{"compound": "Nb2SnC MAX phase", "space_group": "P63/mmc", "method": "GGA-PBEsol", "volume [Å³ per atom]": 15.5}
{"compound": "ZrNi4In", "space_group": "F-43m", "method": "PET-OMat-S (machine-learned potential)", "volume [Å³ per atom]": 13.8}
{"compound": "MnN2Se2", "space_group": "P-3m1, No. 164", "system": "+1.5% biaxial strain in the (0001) plane", "method": "rev-vdW-DF2", "volume [Å³ per atom]": 21.0}
{"compound": "BeHgZnS3", "space_group": "Imm2", "method": "MACE-MPA-0 (machine-learned potential)", "volume [Å³ per atom]": 20.0}
{"compound": "Ga4BN4As", "space_group": "R3m, No. 160", "system": "at 1 GPa", "method": "r2SCAN+rVV10", "volume [Å³ per atom]": 12.4}
{"compound": "Ti4ZnRh", "space_group": "P4/nmm", "system": "-1.5% uniaxial strain along [110]", "method": "GGA-PBEsol", "volume [Å³ per atom]": 15.2}
{"compound": "Ti2Ta2Nb2C3", "space_group": "C2/m", "system": "-0.75% uniaxial strain along [100]", "method": "SevenNet-0 (machine-learned potential)", "volume [Å³ per atom]": 13.9}
{"compound": "NaCaIrH6", "space_group": "P4_2/mmc, No. 131", "method": "HSE", "volume [Å³ per atom]": 10.4}
{"compound": "scheelite-type YVO4", "measured": "YVO4 (I41/amd): volume 13.28 Å³/atom (diffraction)", "method": "rSCAN", "volume [Å³ per atom]": 11.8}
{"compound": "Ti2CrRuN4", "space_group": "P-6m2, No. 187", "method": "HISS", "volume [Å³ per atom]": 9.1}
{"compound": "Ir2NiSn", "space_group": "P4/mmm, No. 123", "method": "AM05", "volume [Å³ per atom]": 14.4}
{"compound": "Ti2Ni3Si4", "space_group": "P-3m1, No. 164", "method": "OFR2", "volume [Å³ per atom]": 14.0}
{"compound": "Zr3Au2", "space_group": "I4/mmm, No. 139", "method": "PET-MAD-S 1.6 (machine-learned potential)", "volume [Å³ per atom]": 20.6}
{"compound": "LiCo2IO6", "space_group": "R3", "method": "GGA-PBEsol", "volume [Å³ per atom]": 9.7}
{"compound": "LaBiTe", "space_group": "P4/nmm, No. 129", "method": "rVV10", "volume [Å³ per atom]": 33.7}
{"compound": "Ba6ScPbO2", "space_group": "P4/mmm, No. 123", "system": "P4/mmm order with 33% unlike pairs", "method": "r²SCAN", "volume [Å³ per atom]": 34.5}